Task: estimate the PET-OMAD-S (machine-learned potential) result for α-rhombohedral B.
Answer: cell volume per atom 7 A^3/atom
Experimentally, B (R-3m) has a volume of 7.32 Å³/atom (diffraction).

Q: What does optB88-vdW give for Zn<sub>2</sub>SSe in P-4m2 (+0.8% isotropic strain within the (001) plane)?
A: The cell volume per atom is 22 A^3/atom.